{"formula": "C₃H₁₂GaN", "sg": "R3m", "case": "at 2 GPa", "xc": "BEEF-vdW", "cell volume per atom [Å^3/atom]": 9, "experimental value": "C3H12GaN (R3m) at ambient pressure: volume = 9.78 Å³/atom (150 K, diffraction)"}
{"formula": "LaO₄SrV", "sg": "I4mm", "xc": "r2SCAN meta-GGA", "cell volume per atom [Å^3/atom]": 13}
{"formula": "Zr2AlC MAX phase", "sg": "P63/mmc", "xc": "HSE06 hybrid DFT", "cell volume per atom [Å^3/atom]": 17}
{"formula": "AlAsIn₃P₃", "sg": "Cm", "xc": "r2SCAN meta-GGA", "cell volume per atom [Å^3/atom]": 25}
{"formula": "MoSi₄Ti₃", "sg": "Pmmm", "case": "+1.5% biaxial strain in the (001) plane", "xc": "SOGGA", "cell volume per atom [Å^3/atom]": 14}
{"formula": "HgAlSbS", "sg": "R3m", "xc": "DFT (PBEsol)", "cell volume per atom [Å^3/atom]": 27}
{"formula": "AgCu₃In₂", "sg": "Amm2", "xc": "r2SCAN meta-GGA", "cell volume per atom [Å^3/atom]": 16}
{"formula": "CoFe₂Ni₂Pd₃", "sg": "R3m", "case": "at 6 GPa", "xc": "r2SCAN meta-GGA", "cell volume per atom [Å^3/atom]": 12}
{"formula": "V4MnIr5", "sg": "P4/mmm", "xc": "DFT (PBEsol)", "cell volume per atom [Å^3/atom]": 13}
{"formula": "Co₂GeMn", "sg": "Fm-3m", "xc": "r2SCAN meta-GGA", "cell volume per atom [Å^3/atom]": 11}
{"formula": "MnPt₉Y₂", "sg": "I4/mmm", "xc": "DFT (PBEsol)", "remark": "not the ground state", "cell volume per atom [Å^3/atom]": 16}
{"formula": "AlAsGaP", "sg": "P3m1", "case": "+3% biaxial strain in the (0001) plane", "xc": "GFN1-xTB (tight binding)", "cell volume per atom [Å^3/atom]": 23}
{"formula": "Ga₂HfNb₂Zr", "sg": "P4/nmm", "xc": "r2SCAN meta-GGA", "cell volume per atom [Å^3/atom]": 19}
{"formula": "Ni₂ScTi", "sg": "P4/mmm", "xc": "DFT (PBEsol)", "cell volume per atom [Å^3/atom]": 14}
{"formula": "Sn₂Y", "sg": "Cmcm", "case": "+1.2% biaxial strain in the (001) plane", "xc": "DFT-LDA", "cell volume per atom [Å^3/atom]": 25}
{"formula": "Al₅Pt", "sg": "P-3m1", "xc": "DFT (PBEsol)", "cell volume per atom [Å^3/atom]": 16}
{"formula": "TaAlN", "sg": "P4/nmm", "xc": "LAK", "cell volume per atom [Å^3/atom]": 13}
{"formula": "AlNi₁₂P₃", "sg": "P4/mmm", "case": "at 6 GPa", "xc": "DFT (PBEsol)", "cell volume per atom [Å^3/atom]": 10}
{"formula": "La₂MgO₆Ta", "sg": "R-3", "case": "-2% biaxial strain in the (11-20) plane", "xc": "DFT (PBEsol)", "cell volume per atom [Å^3/atom]": 12}
{"formula": "S₇TeW₄", "sg": "R3m", "xc": "GFN1-xTB (tight binding)", "remark": "doubtful: it relaxed to a cell whose proportions differ from the given one's by over 8%", "cell volume per atom [Å^3/atom]": 17}
{"formula": "FeHfMnRh", "sg": "P-42m", "xc": "SevenNet-l3i5 (machine-learned potential)", "cell volume per atom [Å^3/atom]": 15}
{"formula": "Co₂HfMg", "sg": "Fm-3m", "xc": "r2SCAN meta-GGA", "cell volume per atom [Å^3/atom]": 14}
{"formula": "AlB2-type B₂Nb", "xc": "CHGNet 0.3.0 (machine-learned potential)", "cell volume per atom [Å^3/atom]": 9}
{"formula": "AlAsSSi", "sg": "P3m1", "case": "+0.5% biaxial strain in the (0001) plane", "xc": "HSE06+D3", "cell volume per atom [Å^3/atom]": 23}
{"formula": "Fe3B", "sg": "Pnma", "case": "+1% uniaxial strain along [001]", "xc": "DFT (PBEsol)", "cell volume per atom [Å^3/atom]": 9}
{"formula": "γ-ClCu", "xc": "r²SCAN+rVV10", "cell volume per atom [Å^3/atom]": 19, "experimental value": "volume = 19.90 Å³/atom (diffraction)"}
{"formula": "Ni₆SiV", "sg": "P4/mmm", "case": "+0.8% uniaxial strain along [100]", "xc": "MACE-MPA-0 (machine-learned potential)", "cell volume per atom [Å^3/atom]": 11}
{"formula": "Cu₃Ga₂Ni₃", "sg": "Pmmm", "xc": "PET-OMat-S (machine-learned potential)", "cell volume per atom [Å^3/atom]": 12}
{"formula": "Rb2CaMgSb2", "sg": "P-4m2", "case": "-0.5% uniaxial strain along [001]", "xc": "r2SCAN meta-GGA", "cell volume per atom [Å^3/atom]": 37}
{"formula": "Ba₂BiO₆Sb", "sg": "R-3", "xc": "rMS-RPBEl", "cell volume per atom [Å^3/atom]": 16, "experimental value": "volume = 15.66 Å³/atom (diffraction)"}
{"formula": "AgCrI₆Rb₂", "sg": "P-3m1", "case": "spins ferromagnetic", "xc": "DFT-LDA", "cell volume per atom [Å^3/atom]": 34}
{"formula": "C₁₀H₁₂Cl₂AgN₄O₂", "sg": "P-1", "xc": "r²SCAN+D3(BJ)", "cell volume per atom [Å^3/atom]": 10}